Simulation summary

Zn4MgS3Se2 in #160
functional: LDA
calculated bandgap: 1.42 eV

ScAgSiSe4 in #82
functional: HSE06
calculated bandgap: 2.43 eV

Ga2PSb in #26
functional: LDA
volume: 23.4 Å^3/atom

BiScLuTe in #1
functional: HSE06
ΔEf: -1.09 eV atom⁻¹

GeNb2SiSb2 in #115
functional: PBEsol
density of electronic states g(E) within roughly 0.4 eV on either side of the Fermi level: 0.234 states/eV per atom

Al2CaGe2 in #164, constrained to the YAl2Ge2 lattice
functional: r2SCAN+rVV10
calculated bandgap: 0.00 eV

BiAgSTe in #160
functional: r2SCAN
remark: without LO-TO splitting
highest-frequency Γ mode without LO–TO splitting: 183 cm^-1

CrTa5 in #123
functional: PBEsol
lowest zone-center optical phonon frequency (negative if imaginary): 46.44 cm^-1

CuSrGe in #109
functional: MS0
ΔEf: -0.40 eV atom⁻¹

BiIrZr in #216
functional: HSE12
calculated bandgap: 1.13 eV

Cu3AuPt2 in #123
functional: LDA
lowest zone-center optical phonon frequency (negative if imaginary): 92.14 cm^-1

chalcopyrite GaAgSe2 in #122
functional: LDA
calculated direct band gap: 0.210 eV
expt.: band gap = 1.8 eV (chalcopyrite, 298 K)

Sc4PAs3 in #65, +3% strain along the [010] axis, no transverse cell relaxation
functional: PBEsol
remark: without LO-TO splitting
highest-frequency Γ mode without LO–TO splitting: 296 cm^-1

Sc5In3N8 in R-3m
functional: BEEF-vdW
calculated bandgap: 1.18 eV

NiAs-type AlAs in P63/mmc, +1.2% biaxial strain in the (0001) plane
functional: PET-MAD-S 1.6 (machine-learned potential)
remark: without LO-TO splitting
highest-frequency Γ mode without LO–TO splitting: 392 cm^-1
expt.: unstrained AlAs (zinc blende, F-43m): highest zone-centre phonon = 363 cm⁻¹ (Raman)

Hg5Cd3S6Se2 in #156
functional: PET-OMat-S (machine-learned potential)
volume: 27.6 Å^3/atom

AuMg5 in #123
functional: optB88-vdW
ΔEf: -0.22 eV atom⁻¹

TiCu2Ge in P4/mmm
functional: HSE06
elastic modulus C13: 87.04 GPa
elastic modulus C33: 160.5 GPa
elastic modulus C44: 64.34 GPa
Poisson's ratio (Hill): 0.311
polycrystalline longitudinal sound velocity: 5.269 km s⁻¹
speed of sound (shear waves, polycrystal): 2.761 km s⁻¹

Sn2CdPbSe4 in #12, +3% biaxial strain in (010), no Poisson relaxation
functional: HSE06
calculated bandgap: 0.88 eV

GaTa2C in #160
functional: r2SCAN
volume: 14.1 Å^3/atom

Al2Te3 in #109
functional: PBEsol
calculated bandgap: 1.58 eV
expt.: Al2Te3 (phase not stated): band gap = 2.5 eV

ZnZrMg in #129, +3.6% isotropic strain within the (001) plane
functional: BEEF-vdW
lowest zone-center optical phonon frequency (negative if imaginary): 57.70 cm^-1

ZnSiSb2 in #33
functional: r2SCAN
average electron effective mass: 0.31 m0

Ag2SiTeO6 in #146
functional: SevenNet-0 (machine-learned potential)
lowest zone-center optical phonon frequency (negative if imaginary): 70.44 cm^-1